Q: What does r2SCAN give for hexagonal LiO ((11-20) biaxial strain, ε = +2%) (remark: without LO-TO splitting)?
A: The highest-frequency Γ mode without LO–TO splitting is 824 1/cm.
Measurements on unstrained LiO (P63/mmc) find a highest zone-centre phonon of 790 cm⁻¹ (powder, Raman).

Task: estimate the PBEsol result for SnPbGe2Si8 in P1, no. 1 ((010) biaxial strain, ε = +2.4%) (remark: without LO-TO splitting).
Answer: highest-frequency Γ mode without LO–TO splitting 471 1/cm

Q: What does mBEEF give for Be4SeTe3 in P-4m2, no. 115 (at 2 gigapascals)?
A: The mean atomic volume is 20 Å3/atom.

Task: estimate the r2SCAN result for Pb3FeNb2O9 in P-3m1.
Answer: formation enthalpy -2.1 eV/atom

Q: What does PBEsol give for cotunnite-type CaH2 in Pnma, no. 62?
A: The mean atomic volume is 11 Å3/atom.
As measured, CaH2 (Pnma) has a volume of 12.23 Å³/atom (293 K, diffraction).

Task: estimate the SevenNet-l3i5 (machine-learned potential) result for Cu2HgSnS2Se2 in C2, no. 5.
Answer: minimum optical phonon frequency ω_min at the Γ point (imaginary modes negative) 38.31 1/cm

Task: estimate the MACE-MPA-0 (machine-learned potential) result for ZnLa2 in P4/mmm, no. 123.
Answer: mean atomic volume 30 Å3/atom

Q: What does HSE06 give for Y2In3Ga3As8 in P3m1, no. 156?
A: The calculated minimum direct band gap is 0.600 eV.